With DFT (r2SCAN), we obtain for C15 Co2Lu a formation energy of -0.20 eV per atom.
Calculations on Fe5SiO8 (space group P21/c) with r2SCAN+U yield a shear modulus of 64 GPa and a Young's modulus of 171 GPa.
With DFT (r2SCAN), we obtain for AlSr2O4 (space group I4/mmm) a density of 4.91 g/cm³, an energy above competing phases of 60 meV/atom, a cohesive energy of 5.56 eV/atom and a states at Fermi level of 0.32 per eV per atom.
Calculations on YNi5 (space group P6/mmm) with DFT (r2SCAN) yield a net magnetic moment of 0.32 μB per atom.
With DFT (r2SCAN), we obtain for AlMn2 (space group I4/mmm) a shear modulus of 76 GPa and a Young's modulus of 176 GPa.
With DFT (r2SCAN), we obtain for AlFe5Mn2 (space group P4/mmm) a density of 7.09 g/cm³, an energy above competing phases of 77 meV/atom, a cohesive energy of 4.20 eV/atom and a states at Fermi level of 0.45 per eV per atom.
Calculations on zircon VLuO4 with DFT (r2SCAN) yield a bulk modulus of 151 GPa. In the lab, VLuO4 (I41/amd) shows a bulk modulus of 147 GPa (powder, high-pressure X-ray diffraction in methanol-ethanol).
Calculations on AgRhS2O8 (space group C2/m) with hybrid DFT (HSE06) yield a computed least direct gap of 3.14 eV.